Cl₄K₃Na (Cmmm) | MACE-MPA-0 (machine-learned potential) (remark: without LO-TO splitting) | top optical phonon: 164 cm⁻¹
HMgRaSb (P3m1) | DFT-PBEsol | energy of formation: -0.70 eV per atom
AlAsGaN (P222₁), (010) biaxial strain, ε = -1% | DFT-r2SCAN (remark: doubtful: the average over energy may be far from the value at the Fermi level itself, and can even change the other way) | density of states within about 0.2 eV of the Fermi level: 0.147 states/eV per atom
ClH₂K₃ (P-3m1) | DFT-PBEsol | volume: 25.1 Å³ per atom
B2 RuSc | AM05 | volume: 15.9 Å³ per atom [experiment: volume 16.43 Å³/atom (diffraction)]
As₂CaLaNi₂ (P-3m1) | PET-OMat-S (machine-learned potential) | bulk modulus: 79 GPa
CoNiPdPt (Imma) | PET-OMat-S (machine-learned potential) | bulk modulus: 176 GPa
GaLa₃Mg₂ (P-3m1) | DFT-r2SCAN | lowest optical phonon at the zone centre (negative if imaginary): 49.61 cm⁻¹
Br₄ClIIn₂ (P1) | B1WC | theoretical band gap: 3.41 eV
MnTi₄ (I4/m), fixed Ti₄Mo cell | AM05 | theoretical band gap: 0.00 eV
Hg3Zn5S7Se (P3m1) | HLE16 | mean electron mass: 0.27 electron masses
In2Ga4NP4As (P1), -0.5% biaxial strain in the (100) plane | DFT-r2SCAN | volume: 20.4 Å³ per atom
Cd₄Co (I4/m) | AM05 (remark: doubtful: it includes the strain energy of another functional's geometry) | energy of formation: 0.16 eV per atom
O₂PbV (R-3m), +3% [1-100] uniaxial strain, lateral dimensions fixed | DFT (LDA) | density of states within about 0.2 eV of the Fermi level: 0.973 states/eV per atom | mean Fermi velocity: 2.135 10⁵ m/s | spin polarisation near the Fermi level: 90.70 % | largest spin moment on one atom: 1.682 μB
F₅NaORb₂Ti (I4mm) | AM05 | energy of formation: -3.12 eV per atom
LaO₂Y (R-3m), at 1.5 gigapascals | r²SCANh | volume: 20.5 Å³ per atom
In₄SSe₃ (R3m), (0001) biaxial strain, ε = -1% | r²SCAN+D3(BJ) | lowest optical phonon at the zone centre (negative if imaginary): 17.97 cm⁻¹
AlAs₆In₆Sb (R3m) | PET-MAD-S 1.6 (machine-learned potential) | volume: 28.4 Å³ per atom
C₄Nb₂TiW (P3m1) | DFT-HSE06 | theoretical band gap: 0.00 eV
Ag5InF8 (C2/m) | DFT-r2SCAN | energy of formation: -1.60 eV per atom
HgPb₃Se₂Te₂ (P3m1) | DFT-HSE06 | mean electron mass: 0.15 electron masses
N₂Nb₂RuTi (Imm2) | r²SCAN+SOC | theoretical band gap: 0.00 eV
CaSnTeO6 (P312) | optPBE-vdW | bulk modulus: 97 GPa
HfPt₂Se₆ (R-3) | r²SCAN+D3(BJ) | theoretical smallest direct gap: 1.183 eV